Simulation summary

Q: What does r2SCAN, Reuss's bound at 300 K give for Mg5Pd10Si16 [F-43m]?
A: The bulk modulus in the Reuss approximation at room temperature from the r2SCAN meta-GGA is 118.5 GPa.

Q: What does HSE06 give for sodium dimolybdate (Na2Mo2O7) [Cmce]?
A: The calculated band gap Eg is 4.7 eV.

Q: What does r2SCAN give for Ga2GeTe [I-42d]?
A: The clamped-ion permittivity ε∞ computed with the r2SCAN functional is 13.57.

Q: What does r2SCAN+rVV10 give for LiSn2Te3 [Immm]?
A: The shear modulus G is 21 GPa and the Young's modulus is 53 GPa.

Task: estimate the r2SCAN result for Nb5Bi [P4_2/mmc].
Answer: shear modulus G 71 GPa and Young's modulus 187 GPa

Task: estimate the r2SCAN result for LaAgOTe [P4/nmm].
Answer: formation energy from the elements -2.1 eV/atom

Task: estimate the a thermal average over PBEsol's bands (fitted to HSE06's, with spin-orbit coupling) result for CuGa3P2Se2 [P-4m2].
Answer: electron conductivity mass m*c from the HSE06 band structure 0.166 mₑ

Q: What does r2SCAN give for the (010) surface of GdMoO5 [P21/c]?
A: The E_vac − E_VBM is 7.4 eV.

Task: estimate the HSE06 result for hexagonal WSi2 [P6222].
Answer: n-type Fermi surface complexity factor Nv*K* from HSE06 2.8, smallest principal electron effective mass (HSE06) 0.36 mₑ, maximum eigenvalue of the electron effective mass tensor at the HSE06 level 0.46 mₑ, minimum same-k energy spacing from the lowest conduction band to the next near the conduction band minimum in HSE06 0.68 eV, assured Fermi surface complexity factor for electrons from HSE06 2.7 and assured m*_DOS,e (HSE06) 0.82 mₑ

Task: estimate the r2SCAN result for a (0 1 0)-oriented surface of Bi2Ga4O9 [P2_12_12].
Answer: E_vac − E_VBM 6.0 eV

Task: estimate the r2SCAN+rVV10, harmonic result for Pa3Au4Zn2 [C2/m].
Answer: lowest wavenumber of the cell-doubling phonons calculated with r2SCAN (negative if imaginary) 31 cm-1, frequency of the top phonon branch at Γ at the r2SCAN level, ignoring LO-TO splitting 199 cm-1, softest optical mode frequency at the Γ point (r2SCAN, negative for an unstable mode) 42 cm-1, first moment of the normalized r2SCAN phonon density of states 107 cm-1, DFT-r2SCAN zero point energy 19.8 meV atom⁻¹ and r2SCAN ratio of the top to the bottom of the first phonon gap (1 if gapless) 1.24

Task: estimate the HSE06 result for Sn3Se4 [Pbam].
Answer: calculated smallest direct gap 0.56 eV

Q: What does r2SCAN give for ordered CaZr0.5Ti0.5GeO5 [P-1]?
A: The clamped-ion permittivity ε∞ computed with the r2SCAN functional is 3.94.

Q: What does r2SCAN give for the (013) surface of Sr3Mg7Ga4 [Immm]?
A: The vacuum work function is 2.9 eV.

Task: estimate the HSE06 result for Ag2ZnGeTe4 [I-4].
Answer: calculated smallest direct gap 0.87 eV

Task: estimate the r2SCAN result for Zr5NbC6 [C2/m].
Answer: average volume per atom 13 Å³/atom

Q: What does Kwant, on bands from HSE06 with spin-orbit coupling give for wurtzite gallium(III) nitride (remark: or less)?
A: The peak tunnelling current density under forward bias is -6 log₁₀ of A/cm².

Q: What does r2SCAN give for ordered Mg0.5Cd0.5Te [P-4m2]?
A: The a-axis lattice thermal conductivity at room temperature (r2SCAN, phonon BTE) is 6.25 W/mK, the b-axis κl at room temperature obtained by solving the BTE with the r²SCAN functional is 6.25 W/mK, the lattice thermal conductivity along [001] at room temperature obtained by solving the BTE with r2SCAN force constants is 5.36 W/mK, the phonon mean free path at which the normalized cumulative κL reaches 0.5 (BTE with r2SCAN, T = 300 K) is 108.7 nm, the mean κ_lat at room temperature with no phonon–isotope scattering (r2SCAN phonon BTE) is 6.10 W/mK and the four-phonon contribution to the total scattering rate of heat-carrying phonons at room temperature (r2SCAN) is 21.7 %.

Task: estimate the r2SCAN+U result for Ni2FeSbO6 [R3].
Answer: total magnetic moment per atom 0.0 μB/atom

Q: What does r2SCAN+rVV10 give for CsLiZnO2 [I-4m2]?
A: The ρ is 5.27 g/cm^3, the energy above the convex hull of competing phases is -31 meV atom⁻¹ and the cohesive energy (E_coh) is 3.67 eV/atom.

Task: estimate the r2SCAN result for Ca4Ni2RuC5 [C2].
Answer: average volume per atom 16 Å³/atom

Task: estimate the HSE06 result for NaSr3SbO6 [R-3c].
Answer: calculated smallest direct gap 5.11 eV

Measurements on Ni2GeO4 (Fd-3m) find a bulk modulus of 203 GPa.
Task: estimate the r2SCAN+U+rVV10 result for nickel germanate (Ni2GeO4) [Fd-3m].
Answer: bulk modulus 213 GPa

Q: What does r2SCAN+rVV10 give for a (10-11)-oriented surface of Bi3GeSe6 [R3]?
A: The surface energy per unit area is 0.3 J m-2.

Task: estimate the r2SCAN result for a (1 0 0)-oriented surface of Mg3Nb2O8 [I4_1/a].
Answer: surface energy per unit area 1.1 J m-2

Q: What does r2SCAN give for Mn3Co4Ge [I4/mmm]?
A: The maximum local magnetic moment is 3.09 μ_B, the saturation magnetization is 1.65 T, the abs((N_↑ − N_↓)/(N_↑ + N_↓)) at EF is 91 % and the magnetic energy difference ΔE = E_other − EFM (lowest-energy other order) is 105 meV per magnetic atom.

Task: estimate the r2SCAN result for Y3VO6 [R-3] (remark: the magnetic order is undecided).
Answer: maximum local magnetic moment 1.58 μ_B, saturation magnetization 0.17 T and magnetic energy difference ΔE = E_other − EFM (lowest-energy other order) 0.0 meV per magnetic atom

Task: estimate the r2SCAN+rVV10 result for ThSe2 [Pnma].
Answer: shear modulus G 33 GPa and Young's modulus 87 GPa

In the lab, C3O6N8 (P21212) shows a volume of 12.33 Å³/atom (130 K, diffraction).
Task: estimate the r2SCAN+rVV10 result for C3O6N8 [P2_12_12].
Answer: average volume per atom 12 Å³/atom

Q: What does Boltzmann equation in r2SCAN, with Ba's mass set to 20 give for BaGa2SiS6 [P1] (temperature: 300, grain: 20, mass of: Ba, mass: 20.0)?
A: The share of κ_lat due to interband phonon tunnelling at room temperature (r2SCAN, Boltzmann equation, mass substitution on one element) is 7.93 %, the four-phonon contribution to the total scattering rate of heat-carrying phonons at room temperature with one element's mass modified (BTE, r2SCAN) is 8.5 %, the mean free path Λ50 at which the normalized cumulative κ_lat reaches 0.5 (r²SCAN BTE, one element's mass modified, T = 300 K) is 15.9 nm, the κL along a at room temperature (BTE, r2SCAN, one element's mass modified) is 1.77 W/mK, the phonon thermal conductivity along the b axis at room temperature from r²SCAN Boltzmann transport calculations with the mass of one atomic species modified is 1.79 W/mK and the r²SCAN Boltzmann transport lattice thermal conductivity κ_lat along c at room temperature with an artificial mass for one element is 1.79 W/mK.

Task: estimate the r2SCAN result for ordered Cd0.5Zn0.5Te [I-42d].
Answer: shear modulus G 19 GPa and Young's modulus 50 GPa

Q: What does a fit to the RPA's screening (on r2SCAN's bands) give for Ba2S3 [I4_1md]?
A: The inverse screening length μ is 1.25 Å⁻¹.